DFT results

PET-MAD-S 1.6 (machine-learned potential) gives Sr<sub>2</sub>TiNbO<sub>6</sub> in P4/mmm a V/N of 12.6 Å^3/atom.
As measured, Cs2TiF6 (P-3m1) has a volume of 18.59 Å³/atom (295 K, diffraction). PET-OMat-S (machine-learned potential) predicts that Cs<sub>2</sub>TiF<sub>6</sub> in P-3m1 has a V/N of 19.7 Å^3/atom.
rev-vdW-DF2 predicts that K<sub>2</sub>TaNbO<sub>6</sub> in P4/mmm (under 4 GPa) has a V/N of 12.6 Å^3/atom.
WC gives CdScS<sub>2</sub>Cl in P2/m a V/N of 22.2 Å^3/atom.
PET-OMat-S (machine-learned potential) gives ordered ZrSb<sub>1.25</sub>P<sub>0.75</sub> in Pm a V/N of 22.0 Å^3/atom.
In experiments on unstrained SrRuO3 (Pnma), the volume is 12.08 Å³/atom (diffraction). MACE-MPA-0 (machine-learned potential) gives tetragonal perovskite SrRuO<sub>3</sub> in I4/mcm (ε<sub>biax</sub> = -1% in the (001) plane) a V/N of 12.4 Å^3/atom.
r2SCAN gives Cs2ZrI6 in Fm-3m a V/N of 45.9 Å^3/atom.
r2SCAN gives GeSi<sub>11</sub> in P-4m2 (ε<sub>biax</sub> = +3.6% in the (001) plane) a V/N of 21.2 Å^3/atom.
PBEsol gives MnAl<sub>2</sub>Te<sub>4</sub> in Fmm2 a V/N of 30.1 Å^3/atom.
PET-MAD-S 1.6 (machine-learned potential) predicts that SrAl2TiO6 in Imm2 (at 3 GPa) has a V/N of 9.9 Å^3/atom.
rigid-ion Morse (force field) predicts that BaAl<sub>2</sub>SnO<sub>6</sub> in R32 (under 4 GPa) has a V/N of 10.8 Å^3/atom.
In experiments on unstrained MoB2 (P6/mmm), the volume is 8.27 Å³/atom (diffraction). PBE gives MoB<sub>2</sub> in P6<sub>3</sub>/mmc (ε<sub>biax</sub> = +3% in the (11-20) plane) a V/N of 10.0 Å^3/atom.
PBE+D3(BJ) predicts that Hf4SSe5Te2 in P3m1 has a V/N of 24.9 Å^3/atom.
MACE-MPA-0 (machine-learned potential) predicts that SnWO<sub>5</sub> in Pmc2<sub>1</sub> (ε<sub>biax</sub> = -0.8% in the (100) plane) (remark: doubtful: it relaxed to a cell whose proportions differ from the given one's by over 8%) has a V/N of 19.5 Å^3/atom.
PBE gives LiCo<sub>6</sub>P<sub>4</sub> in P-6m2 (ε<sub>biax</sub> = -1% in the (11-20) plane) a V/N of 11.1 Å^3/atom.
PBEsol predicts that TlAu<sub>7</sub>O<sub>4</sub> in C2/m has a V/N of 18.4 Å^3/atom.
PBE gives TbCo9Si2 in No. 141 a V/N of 12.2 Å^3/atom.
EAM (force field) predicts that WPt in P4/mmm (-3% uniaxial strain along [110]) has a V/N of 16.7 Å^3/atom.
PBE gives GaAlSbBi in Pmm2 a V/N of 31.7 Å^3/atom.
PBE gives ordered Ga<sub>0.5</sub>Sc<sub>0.5</sub>N in Cm a V/N of 13.1 Å^3/atom.
PBE gives Na3VO4 in I-42m (at 4 GPa) a V/N of 14.3 Å^3/atom.
PBE predicts that LaZn<sub>2</sub>Pt<sub>3</sub> in Cmmm (under uniaxial strain of -0.8% in the [010] direction) has a V/N of 18.6 Å^3/atom.
PBE predicts that BaPtSn in P-6m2 has a V/N of 30.4 Å^3/atom.
MACE-MPA-0 (machine-learned potential) gives Ba<sub>2</sub>GaTaO<sub>6</sub> in P4/mmm (ε<sub>biax</sub> = -1.2% in the (100) plane) a V/N of 13.6 Å^3/atom.
MACE-MPA-0 (machine-learned potential) predicts that NaAg7O4 in R-3m has a V/N of 19.1 Å^3/atom.
PBEsol predicts that BaZrS3 in P63/mmc has a V/N of 24.4 Å^3/atom.
In the lab, InN (P63mc) shows a volume of 15.39 Å³/atom (diffraction). revPBE predicts that rock-salt InN in Fm-3m has a V/N of 13.5 Å^3/atom.
When unstrained Sr3MgPtO6 (R-3c) is measured, the volume is 13.56 Å³/atom (293 K, diffraction). LDA predicts that Sr<sub>3</sub>MgPtO<sub>6</sub> in R-3c (under uniaxial strain of -1.6% in the [1-100] direction) has a V/N of 12.9 Å^3/atom.
SevenNet-0 (machine-learned potential) gives ScHf2Nb in Pmm2 (remark: doubtful: it relaxed to a cell whose proportions differ from the given one's by over 8%) a V/N of 21.6 Å^3/atom.
PBEsol predicts that InGa<sub>3</sub>Al<sub>2</sub>As<sub>6</sub> in Cm has a V/N of 23.6 Å^3/atom.
SevenNet-0 (machine-learned potential) predicts that Si2GeSn in Pmma (+1.6% uniaxial strain along [100]) has a V/N of 24.5 Å^3/atom.
Experiment gives unstrained NbN (P-6m2) a volume of 10.44 Å³/atom (diffraction). MACE-MPA-0 (machine-learned potential) gives WC-type NbN in P-6m2 (ε<sub>biax</sub> = +1.5% in the (0001) plane) a V/N of 11.1 Å^3/atom.